{"formula": "ZnSe", "sg": "P63mc", "case": "on the lattice of ZnS", "xc": "GLLB-SC", "calculated direct band gap [eV]": 3.024, "measured": "unstrained ZnSe (wurtzite, P63mc): band gap = 2.8 eV"}
{"formula": "Ag5CuBi2", "sg": "Pmm2", "xc": "MACE-MPA-0 (machine-learned potential)", "Voigt–Reuss–Hill shear modulus [GPa]": 16.24, "VRH-averaged elastic modulus E [GPa]": 44.93, "νH": 0.383, "speed of sound (longitudinal, polycrystalline) [km s⁻¹]": 2.892, "aggregate shear-wave velocity VS [km s⁻¹]": 1.260, "Debye temperature derived from elastic moduli [K]": 154.3}
{"formula": "TiHf3C3N", "sg": "R3m", "case": "ε_biax = +0.5% in the (0001) plane", "xc": "LDA", "density of states within about 0.2 eV of the Fermi energy [states/eV per atom]": 0.193}
{"formula": "GeSi4C7", "sg": "P-6", "xc": "PBE+D3(BJ)", "formation energy per atom [eV/atom]": 0.41}
{"formula": "NiHf2O5", "sg": "Cmcm", "xc": "PBE+U", "lattice constant a [Å]": 4.006, "cell parameter along the b axis [Å]": 10.26, "cell parameter along the c axis [Å]": 10.41}
{"formula": "YSb", "sg": "F-43m", "xc": "r2SCAN", "aggregate shear-wave velocity VS [km s⁻¹]": 1.087, "Debye temperature derived from elastic moduli [K]": 106.2}
{"formula": "CsLiAu2Cl6", "sg": "I-4m2", "case": "at 1.5 GPa", "xc": "PBEsol+D3(BJ)", "volume [Å³/atom]": 25.0}
{"formula": "HfO2", "sg": "Pca21", "case": "-0.75% biaxial strain in the (001) plane", "xc": "PBEsol", "calculated band-gap energy [eV]": 4.27, "measured": "unstrained HfO2 (phase not stated): band gap = 5.55 eV"}
{"formula": "Hf3ZrO8", "sg": "I-42m", "xc": "PBEsol", "lattice constant a [Å]": 5.052, "cell parameter along the c axis [Å]": 10.29, "crystal density [g cm⁻³]": 9.541, "avg. NN distance rNN [Å]": 2.070, "shortest O–X distance (X in the first shell) [Å]": 2.062, "longest O–neighbour distance in the first coordination sphere [Å]": 2.582}
{"formula": "CdSiAsBr", "sg": "P3m1", "case": "using the CdSiAsCl cell parameters", "xc": "rev-vdW-DF2", "avg. NN distance rNN [Å]": 2.544, "mean bond length between the Br site and its 3 nearest neighbours [Å]": 2.643}
{"formula": "ScAlN2", "sg": "Pna21", "case": "ε_biax = -1.5% in the (100) plane", "xc": "PBEsol", "strain energy [meV atom⁻¹]": 2.396, "avg. in-plane stress (+ = tension) [GPa]": -2.129}
{"formula": "AuCo2BiO4", "sg": "C2/m", "case": "-2% biaxial strain in the (001) plane", "xc": "PBEsol", "remark": "doubtful", "strain energy [meV atom⁻¹]": 9.081}
{"formula": "Hg3SSeTe", "sg": "P3m1", "xc": "PBE", "formation energy per atom [eV/atom]": -0.14}
{"formula": "Ga5InN6", "sg": "P3m1", "case": "ε_biax = +1% in the (0001) plane", "xc": "PBE+D3", "me* [m_0]": 0.13}
{"formula": "β-Ag2Te", "case": "ε_biax = -1.5% in the (001) plane", "xc": "r2SCAN", "volume [Å³/atom]": 22.7, "measured": "unstrained Ag2Te (P21/c): volume = 22.58 Å³/atom (295 K, diffraction)"}
{"formula": "Ga2NP", "sg": "Pmc21", "xc": "PET-MAD-S 1.6 (machine-learned potential)", "Debye temperature derived from elastic moduli [K]": 496.1}